Simulation summary

Calculations on FeAlNi₂ (P4/mmm) (+1.5% uniaxial deformation along [001]) with DFT (PBE) yield a density of states within about 0.2 eV of the Fermi level of 0.773 states/eV per atom, a mean Fermi velocity of 3.192 10⁵ m/s, a spin polarisation near the Fermi level of -51.48 %, a largest spin moment on one atom of 2.761 μB, an energy relative to the unstrained cell of 0.528 meV/atom and a uniaxial stress, positive in tension of 0.987 GPa.
Calculations on GeSi7 (Pmm2) (at 2 GPa) with DFT (PBEsol) yield a lowest optical phonon at the zone centre (negative if imaginary) of 100.7 cm⁻¹.
In experiments on unstrained PtHfSi (Pnma), the volume is 15.91 Å³/atom (diffraction). With DFT (PBEsol), we obtain for PtHfSi (Pnma) (biaxial ε∥ = +2.4%, (001) plane) a volume of 16.2 Å³/atom.
Calculations on SnSe (P6₃/mmc) with SevenNet-0 (machine-learned potential) (remark: doubtful: it includes the strain energy of another functional's geometry) yield an energy relative to the Pnma structure of 45.19 meV/atom.